First-principles data

r2SCAN+D3(BJ) predicts that GaAlO₃ (R3m) has an effective mass of electrons of 0.34 m₀. PBEsol predicts that HfSiC₂ (P3m1) (+3% [11̄00] uniaxial strain) (remark: without LO-TO splitting) has a highest optical phonon frequency at Γ of 775 cm-1. PBEsol gives rocksalt barium monotelluride a bulk modulus K of 32 GPa. Measurements on it find a bulk modulus of 30.5 GPa (NaCl type, mean cation polyhedral modulus, equals crystal's by symmetry). PET-OMAD-S (machine-learned potential) predicts that ZrTi₂B₆ (R3̄m) has a bulk modulus K of 230 GPa. PBEsol predicts that Ti₂RuAl (Fm3̄m) has a lowest Γ-point phonon frequency excluding acoustic modes (imaginary reported as negative) of 140.9 cm-1. r²SCAN gives AlB₂N₂P (P3m1) a lattice parameter a of 2.988 Å, a length of lattice vector c of 7.421 Å, a theoretical density of 3.114 g/cm^3, an average nearest-neighbour interatomic distance of 1.654 Å, a d_min(N–first shell) of 1.523 Å and a longest N bond length in the first coordination shell of 1.572 Å. SevenNet-0 (machine-learned potential) predicts that AlGa₂N₂P (I4̄m2) (remark: without LO-TO splitting) has a highest optical phonon frequency at Γ of 540 cm-1. PET-OMAD-S (machine-learned potential) predicts that LaGeSi (P6₃/mmc) has an elastic stiffness c44 of 48.70 GPa, a polycrystalline Poisson's ratio ν (Hill average) of 0.318, an aggregate compressional wave velocity V_P of 4.335 km s⁻¹, a transverse acoustic velocity v_T in polycrystalline form of 2.240 km s⁻¹ and a θ_D from elastic constants of 266.5 K. WC predicts that PtAl₄ (I4/mmm) has a calculated energy band gap of 0.00 eV. PBEsol predicts that shandite Ni₃Sn₂S₂ has a lattice parameter a of 5.424 Å, a length of lattice vector c of 13.03 Å, a theoretical density of 7.168 g/cm^3, an average nearest-neighbour interatomic distance of 2.315 Å, a d_min(Sn–first shell) of 2.677 Å and a longest Sn bond length in the first coordination shell of 2.851 Å. As measured, it has a = 5.464, c = 13.196 Å (diffraction) and a density of 6.97 g/cm³ (rhombohedral, calculated from X-ray cell). PBEsol gives CsCl-type IrAl (under 6 GPa pressure) a λ of 0.096 and a mean free path l_e of conduction electrons at room temperature of 122.0 nm. PBEsol gives ordered Sn₀.₅Ge₀.₂₅Si₀.₂₅ (P4̄m2) (+1.2% biaxial strain parallel to (001)) a bulk modulus K of 54 GPa. PBEsol gives ordered Cs₀.₇₅K₀.₂₅Br (Pm3̄m) a volume of 44.5 Å³ per atom. LDA gives TaHf₂N₃ (P6̄m2) a density of states within about 0.2 eV of the Fermi energy of 0.567 states/eV per atom. PET-OMAD-S (machine-learned potential) predicts that ordered W₀.₅Mo₀.₅Si₂ (P4/mmm) has a volume of 13.3 Å³ per atom. PBE gives gallium monoarsenide (GaAs) a calculated energy band gap of 0.49 eV. Experimentally, GaAs (F-43m) has a band gap of 1.43 eV (bulk). PBEsol gives MgAgP (F4̄3m) a theoretical density of 4.917 g/cm^3, an average nearest-neighbour interatomic distance of 2.615 Å, a lattice parameter a of 6.040 Å and an average nearest-neighbor distance at the 4-coordinate P site of 2.615 Å. LDA gives B2 MgAg (Pm3̄m) (+4.5% biaxial strain parallel to (001)) a density of states within about 0.2 eV of the Fermi energy of 0.281 states/eV per atom, an average Fermi velocity of 12.68 10⁵ m/s and an energy relative to the unstrained structure of 20.71 meV atom⁻¹. PBEsol predicts that GaAl₂N₃ (I4/mmm) (+2% [100] uniaxial strain) (remark: doubtful) has a harmonic mean of the directional hole effective masses of 0.699 m₀. PBEsol predicts that Hf₂TiB₆ (R3̄m) has a formation energy per atom of -1.08 eV/atom. PET-OMAD-S (machine-learned potential) gives NiCuAl (P3m1) a bulk modulus K of 143 GPa. LDA predicts that CsBr₂F (P4/mmm) has a calculated energy band gap of 1.62 eV. r²SCAN predicts that tetragonal calcium disilicide has a density of states within about 0.2 eV of the Fermi energy of 0.247 states/eV per atom, a direction-averaged ω_p of 4.070 eV, a basal-plane Drude plasma energy ħω_p of 4.473 eV, a free-carrier plasma energy in the c direction of 3.108 eV, a product of resistivity and electron mean free path, averaged over directions of 22.48 10⁻¹⁶ Ω m² and an ab-plane ρ × λ of 19.32 10⁻¹⁶ Ω m². revTPSS gives calcium dichloride (CaCl₂) (Fm3̄m) a calculated minimum direct energy gap of 5.152 eV. Experiment gives CaCl2 (Pnnm) a band gap of 10.5 eV (single crystal, XPS and quantum yield). GW (G0W0@PBE) gives ScGaAlN3 (P3m1) (on the lattice of ScInAlN3) a calculated minimum direct energy gap of 3.128 eV. PBEsol gives Zr3CN (R3m) a lattice parameter a of 3.286 Å, a length of lattice vector c of 23.60 Å, a theoretical density of 6.764 g/cm^3 and an average nearest-neighbour interatomic distance of 2.261 Å. PBEsol predicts that Sr2PI (R-3m) has a volume of 33.4 Å³ per atom. rev-vdW-DF2 predicts that tantalum monophosphide (TaP) (P6̄m2) has a density of states within about 0.2 eV of the Fermi energy of 0.146 states/eV per atom, a direction-averaged ω_p of 2.071 eV, a basal-plane Drude plasma energy ħω_p of 1.851 eV, a free-carrier plasma energy in the c direction of 2.452 eV, a product of resistivity and electron mean free path, averaged over directions of 52.54 10⁻¹⁶ Ω m² and an ab-plane ρ × λ of 61.55 10⁻¹⁶ Ω m². MACE-MPA-0 (machine-learned potential) gives ordered GaP₀.₅As₀.₅ (R3̄m) (keeping the Al₂PAs lattice) a bulk modulus K of 106 GPa. PET-OMat-S (machine-learned potential) gives TaTiAl₂ (P4/mmm) (periodic 1/1 multilayer) a bulk modulus K of 129 GPa. r²SCAN gives platinum (Pt) (+4.5% [110] uniaxial strain) a density of states within about 0.2 eV of the Fermi energy of 1.584 states/eV per atom, an average Fermi velocity of 4.656 10⁵ m/s, a direction-averaged ω_p of 9.022 eV, a product of resistivity and electron mean free path, averaged over directions of 3.771 10⁻¹⁶ Ω m², an energy relative to the unstrained structure of 6.089 meV atom⁻¹ and a uniaxial stress σ (positive in tension) of 2.143 GPa. Experiment gives unstrained Pt (Fm-3m) a plasma energy of 5.1 eV. PBE0@PBE gives wurtzite zinc monoselenide a calculated minimum direct energy gap of 3.185 eV. As measured, it has a band gap of 2.8 eV (wurtzite, 300 K, direct).